Calculated properties

DFT (LDA) gives ZnSiSe₃ (space group Cm, No. 8) (at 2 GPa) a computed band gap of 0.3 eV.
DFT-PBE gives scheelite-type SrMoO4 (space group I41/a) (+3% uniaxial strain along [001]) a lattice constant a of 5.430 Å, a lattice constant c of 12.56 Å, a density of 4.441 g/cm³, a mean distance to the nearest neighbour of 1.928 Å, a shortest distance from Mo to its first shell of neighbours of 1.787 Å and a longest distance from Mo to its first shell of neighbours of 1.787 Å. As measured, unstrained SrMoO4 (I41/a) has a density of 4.662 g/cm³ (298 K). As measured, unstrained SrMoO4 (scheelite, I41/a) has a = 5.36, c = 11.94 Å.
PW91 gives titanium carbide (space group P3m1, No. 156) a density of states within about 0.2 eV of the Fermi level of 0.561 states/eV per atom.
DFT-PBE predicts that cubic ZrO2 (space group Fm-3m) (at 3 GPa) (remark: without LO-TO splitting) has a highest zone-center phonon frequency of 559 cm⁻¹. In the lab, ZrO2 (monoclinic, P21/c) at ambient pressure shows a highest zone-centre phonon of 753 cm⁻¹ (powder, Raman spectroscopy).
DFT-PBEsol predicts that Pt₃Cd₃Ge₂ (space group Pmm2, No. 25) has a volume of 18 Å³ per atom.
DFT (LDA) gives In2GaAlO6 (space group P-6m2) (at 2 GPa) a lattice constant a of 3.249 Å, a lattice constant c of 11.82 Å, a density of 6.489 g/cm³, a mean distance to the nearest neighbour of 1.937 Å, a shortest distance from Ga to its first shell of neighbours of 1.876 Å and a longest distance from Ga to its first shell of neighbours of 1.943 Å.
DFT-PBE gives Ti2Fe3Ga (space group P63/mmc) (on the lattice of Zr2Fe3Ga) (remark: doubtful) a net magnetic moment of 0.6 μB per atom.
PET-OMat-S (machine-learned potential) predicts that ordered In₀.₂₅Ga₀.₇₅Sb (space group R3m, No. 160) (at 2 GPa) (remark: without LO-TO splitting) has a highest zone-center phonon frequency of 218 cm⁻¹.
DFT-PBEsol predicts that TlSbSn₂O₆ (space group Amm2, No. 38) has a volume of 14 Å³ per atom.
DFT-r2SCAN predicts that MgS₂ (space group R-3m, No. 166) (started as C2/m) has a volume of 21 Å³ per atom.
DFT-PBE predicts that Ni₄AgAuSn₂ (space group P4/mmm, No. 123) (-1.5% biaxial strain in the (001) plane) has a volume of 15 Å³ per atom.
DFT (LDA) predicts that Ti3AlN (space group Pm-3m) (+3% uniaxial strain along [110], other dimensions held) (remark: doubtful) has an energy relative to the unstrained cell of 8.292 meV/atom.
DFT-r2SCAN predicts that ordered ZnIn₀.₅Al₁.₅O₄ (space group R-3m, No. 166) (at 4 GPa) has a computed band gap of 3.6 eV.
DFT-HSE06 gives ZnSnO₂ (space group P4/nmm, No. 129) (remark: doubtful: the step to a band edge, which was taken from another method's bands, may not hold here) a computed smallest direct gap of 2.213 eV.
DFT-PBEsol gives Ba₃SnTi₂O₉ (space group P4/mmm, No. 123) a mean electron effective mass of 0.62 electron masses.
PET-MAD-S 1.6 (machine-learned potential) gives a sheet of GeBiSbTe4 a formation energy of -0.1 eV per atom.
PET-OMAD-S (machine-learned potential) gives Ta3Zr2C3Si2 (space group R3m) a bulk modulus of 183 GPa.
DFT-PBE gives LaLuAl₂O₆ (space group R32, No. 155) (+3% biaxial strain in the (0001) plane) a lattice constant a of 5.498 Å, a lattice constant c of 12.78 Å, a density of 6.906 g/cm³, a mean distance to the nearest neighbour of 2.028 Å, a shortest distance from Al to its first shell of neighbours of 1.934 Å and a longest distance from Al to its first shell of neighbours of 1.979 Å.
HSE06+D3(BJ) gives ordered In₀.₄Ga₀.₆As (space group Imm2, No. 44) a computed smallest direct gap of 0.840 eV. As measured, In0.4Ga0.6As (alloy, F-43m) has a band gap of 0.9 eV (polycrystal, direct, n-type, extrapolated to 0 K, optical absorption).
MACE-MPA-0 (machine-learned potential) predicts that Sc3Ta3Al2N2 (space group Amm2) has a shear modulus (Hill average) of 63.24 GPa, a Young's modulus (Hill average) of 159.8 GPa, a Poisson's ratio (Hill average) of 0.264, a longitudinal speed of sound in a polycrystal of 4.972 km/s, a transverse speed of sound in a polycrystal of 2.815 km/s and an elastic Debye temperature of 371.4 K.
DFT-r2SCAN gives silica (space group P6₄22, No. 181) (-2.4% biaxial strain in the (0001) plane) a volume of 13 Å³ per atom. Experimentally, unstrained SiO2 (P6222) has a volume of 13.23 Å³/atom (diffraction).
PET-OMAD-S (machine-learned potential) gives Ta₂S₅ (space group Cmmm, No. 65) (at 4.5 GPa) a volume of 22 Å³ per atom.
DFT-PBE predicts that MnRhCd2 (space group Fm-3m) has a density of states within about 0.2 eV of the Fermi level of 0.657 states/eV per atom, a mean Fermi velocity of 4.524 10⁵ m/s, a spin polarisation near the Fermi level of -28.52 % and a largest spin moment on one atom of 3.731 μB.
DFT-PBEsol gives Y₂AgGa (space group P4/mmm, No. 123) (at 3 GPa) a lowest optical phonon at the zone centre (negative if imaginary) of 102.9 cm⁻¹.